DFT results

Compound	Symmetry	Method	Result	measured
orthorhombic copper indium ditelluride	Pmn2$_1$	r2SCAN meta-GGA	volume 30.5 Å³ per atom	CuInTe2 (I-42d): volume 29.33 Å³/atom (diffraction)
tetragonal MgY$_3$Si$_2$	P4/mmm	r2SCAN meta-GGA	lattice constant a 3.707 Å; lattice constant c 10.30 Å; density 4.071 g/cm³; mean distance to the nearest neighbour 3.077 Å; mean distance from Si to its 8 nearest neighbours 3.083 Å	-
tetragonal In$_6$PAs$_5$	P-4m2	GFN1-xTB (tight binding)	volume 27.8 Å³ per atom	-
tetragonal Cs$_2$KRbCa$_4$Sb$_4$	I4mm	r2SCAN meta-GGA	volume 42.1 Å³ per atom	-